Calculated properties

At the DFT (PBEsol) level, Cu<sub>2</sub>B<sub>2</sub>S<sub>3</sub>Se (Pc) shows a volume of 14.4 Å³/atom.
At the DFT (r2SCAN) level, AlHfN (P4/nmm) shows a volume of 13.3 Å³/atom.
According to HISS, Ga<sub>2</sub>AuAgTe<sub>8</sub> (P-1) (remark: doubtful: it relaxed to a cell whose proportions differ from the given one's by over 8%) has a volume of 29.6 Å³/atom.
According to DFT (LDA), AlMnGe (Pmmn) (spiral magnetic structure, 90° turn angle) (remark: doubtful) has a volume of 14.1 Å³/atom. In the lab, AlMnGe (P4/nmm) shows a volume of 15.15 Å³/atom (diffraction).
At the DFT (r2SCAN) level, Sr2HfNiO6 (P4/mmm, no. 123) (P4/mmm-type order, 33% pairs of dissimilar atoms) shows a volume of 12.5 Å³/atom.
At the MACE-MPA-0 (machine-learned potential) level, La2InTe (Imma) shows a volume of 35.2 Å³/atom.
At the DFT (r2SCAN) level, SnGePb4 (P3m1) shows a volume of 37.5 Å³/atom.
At the EAM (force field) level, Al<sub>5</sub>Pt<sub>2</sub>Ti (I4/mmm) (-2.4% uniaxial deformation along [100]) shows a volume of 15.8 Å³/atom.
According to DFT (r2SCAN), KIBr<sub>2</sub> (R-3m) has a volume of 48.7 Å³/atom.
At the CHGNet 0.3.0+D3(BJ) (machine-learned potential) level, As<sub>2</sub>SSe<sub>2</sub> (R-3m) (at a pressure of 4 GPa) shows a volume of 20.0 Å³/atom.
At the EAM (force field) level, Ni<sub>3</sub>Co<sub>5</sub>Pt<sub>2</sub> (P3m1) (at a pressure of 5 GPa) shows a volume of 11.4 Å³/atom.
According to DFT (r2SCAN), In<sub>2</sub>IrBa (Cmcm) (at a pressure of 1 GPa) has a volume of 25.8 Å³/atom. When In2IrBa (Cmcm) at ambient pressure is measured, the volume is 25.71 Å³/atom (diffraction).
At the PBEsol+U level, UCa<sub>2</sub>P<sub>2</sub>O<sub>10</sub> (C2/m) shows a volume of 12.8 Å³/atom.
According to DFT (PBEsol), Li<sub>2</sub>Si<sub>3</sub>O<sub>7</sub> (Pbcm) (-0.8% uniaxial deformation along [100]) has a volume of 12.0 Å³/atom. In experiments on unstrained Li2Si3O7 (Pbcm), the volume is 11.95 Å³/atom (298 K, diffraction).
According to vdW-DF-cx, ReMn2Ga (Fm-3m) has a volume of 12.3 Å³/atom.
According to PET-OMat-S (machine-learned potential), FePO<sub>4</sub> (I4<sub>1</sub>/a) (at a pressure of 6 GPa) has a volume of 9.1 Å³/atom. In experiments on FePO4 (P3121) at ambient pressure, the volume is 13.66 Å³/atom (293 K, diffraction).